Calculated properties

r²SCAN+D4 gives TlGaSeTe (P6̄m2, #187) (remark: doubtful: it includes the strain energy of another functional's geometry) a formation energy of -0.33 eV/atom. AM05 predicts that La2BiAlO6 (P-6m2) (remark: doubtful: it includes the strain energy of another functional's geometry) has a formation energy of -2.75 eV/atom. When unstrained SiO2 (hexagonal) is measured, the density is 2650 kg/m³ (298 K). r2SCAN meta-GGA gives SiO₂ (Cmcm, #63) ((100)-plane biaxial strain: +0.5%) a lattice constant a of 9.412 Å, a lattice constant b of 10.40 Å, a lattice constant c of 9.039 Å, a density of 1.805 g/cm³, a mean distance to the nearest neighbour of 1.605 Å and a shortest distance from O to its first shell of neighbours of 1.599 Å. GGA-PBEsol gives hcp Cd (+2.25% axial strain in the [112̄0] direction) (remark: without LO-TO splitting) a highest zone-center phonon frequency of 119 cm-1. HSE03 predicts that In₂PAs (P3m1, #156) has a calculated band gap of 0.48 eV. WC gives Mn2FeCoNi12 (I4/mmm) a density of states within about 0.4 eV of the Fermi level of 1.051 states/eV per atom, a spin polarisation near the Fermi level of -33.16 % and a largest spin moment on one atom of 3.165 μB. GGA-PBEsol predicts that LaYPt₄Ga₄ (P4mm, #99) (at 16 gigapascals) has a volume of 16.8 Å³/atom. Experimentally, unstrained SiC (R3m) has a volume of 10.36 Å³/atom (diffraction). GGA-PBEsol predicts that 4H-SiC ((112̄0)-plane biaxial strain: +1.6%) has a volume of 10.7 Å³/atom. PW91 predicts that InGaAl₂P₄ (P3m1, #156) (remark: without LO-TO splitting) has a highest zone-center phonon frequency of 432 cm-1. When GaSb (zinc blende, F-43m) at ambient pressure is measured, the band gap is 0.72 eV (300 K, optical absorption). PBEsol+D3(BJ) predicts that GaSb (R-3m) (at 2 GPa) has a calculated band gap of 0.00 eV. GGA-PBEsol gives MgPdZn (Imma, #74) a formation energy of -0.53 eV/atom. GGA-PBEsol gives an atomically thin sheet of HfNbS₄ (constrained to the HfNbSe₄ lattice) a density of states within about 0.2 eV of the Fermi level of 0.482 states/eV per atom.